Computed values

Compound & Space group & Case & experiment & Functional & Remark & Maximum zone-center phonon frequency (no LO-TO splitting) [1/cm] \\
\hline
tetragonal YNiHgSi₂ & I4̄m2 & - & - & HISS & without LO-TO splitting & 485 \\
trigonal Al₂AsSb & P3m1 & - & - & LDA & without LO-TO splitting & 360 \\
Rh2O3(II)-type In₂O₃ & - & under uniaxial strain of -1.5% in the [010] direction & unstrained In2O3 (cubic bixbyite, Ia-3): highest zone-centre phonon = 628 cm⁻¹ (powder, 300 K, Raman scattering) & r2SCAN+D4 & without LO-TO splitting & 628 \\
rhombohedral HgGa₄Sb₄Te & R3m & - & - & r2SCAN & without LO-TO splitting & 222 \\
trigonal Mn₈SeTe₇ & P3m1 & fixed Zn₈SeTe₇ cell & - & r2SCAN & without LO-TO splitting & 259 \\
orthorhombic HgZnS₂ & Pna2₁ & +2% equibiaxial strain in (001) & - & PET-MAD-S 1.6 (machine-learned potential) & without LO-TO splitting & 311 \\
tetragonal Ti₃Mo₂Pt & P4/mmm & - & - & PBEsol & without LO-TO splitting & 298 \\
monoclinic Zn₃Pt₆CoNi₂ & C2/m & fixed Mg₃Pt₆CoNi₂ cell & - & PBEsol & without LO-TO splitting & 220 \\
LaCN2Cl & P21/m & - & - & r2SCAN & without LO-TO splitting & 2061 \\
CuAsSe & Pnma & - & - & r2SCAN & without LO-TO splitting & 263 \\
TiSiC2 & R3m & - & - & WC & without LO-TO splitting & 750 \\
trigonal Cd₂Hg₂SSe₃ & P3m1 & - & - & PBEsol & without LO-TO splitting & 265 \\
cubic MgZr₃As & Pm3̄m & - & - & PBEsol & without LO-TO splitting & 393 \\
Nb3Ru4Cu & I4/mmm & - & - & SevenNet-0 (machine-learned potential) & without LO-TO splitting & 196 \\
ScCoFeGe2 & I-4m2 & -2.25% biaxial strain in the (001) plane, other dimensions held & - & MACE-MPA-0 (machine-learned potential) & without LO-TO splitting & 296 \\
Ti4HfC4 & I4/m & - & - & PBEsol & without LO-TO splitting & 652 \\